Formula & Space group & Method & Average volume per atom [Å^3/atom] & measured \\
\hline
Fe6Ir2GaGe3 (iron iridium gallium germanide) & P-6m2, No. 187 & r²SCAN & 13 & - \\
intermetallic NbInSn & Cmce, No. 64 & r²SCAN & 23 & - \\
Li2CuVO4 (lithium copper vanadium oxide) & Pna21, No. 33 & r2SCANh & 11 & - \\
KNiCoSe2 (potassium nickel cobalt selenide) & I-4m2, No. 119 & PBEsol & 19 & - \\
α-Al2O3 & R-3c, No. 167 & r2SCAN+rVV10 & 8 & volume 8.50 Å³/atom (diffraction) \\
LuOCl & P4/nmm, No. 129 & rev-vdW-DF2 & 16 & - \\
LaTa2NbN6 (lanthanum tantalum niobium nitride) & C2/m, No. 12 & r²SCAN & 14 & - \\
La2MoO6 (lanthanum molybdenum oxide) & P-1, No. 2 & r²SCAN & 15 & La2MoO6 (I-42m): volume 14.85 Å³/atom (diffraction) \\
La3NiO4 (lanthanum nickel oxide) & P-3m1, No. 164 & r²SCAN & 17 & - \\
CuNi2PtO5 (copper nickel platinum oxide) & Cmmm, No. 65 & r2SCAN+U & 11 & - \\
Sr2LaTaO6 & P1 & r²SCAN & 15 & - \\
intermetallic BaSn & Pm-3m, No. 221 & r²SCAN & 38 & BaSn (Cmcm): volume 38.53 Å³/atom (diffraction) \\
Li3BaCuTe3 (lithium barium copper telluride) & Pmm2, No. 25 & r2SCAN+rVV10 & 25 & - \\
CoGaSe3 (cobalt gallium selenide) & P21, No. 4 & r2SCAN+rVV10 & 22 & - \\
AgFeO(SeO3) & P21/c, No. 14 & r2SCAN+U+rVV10 & 12 & - \\
BiSc2Se5 (bismuth scandium selenide) & C2/m, No. 12 & r2SCAN+rVV10 & 26 & - \\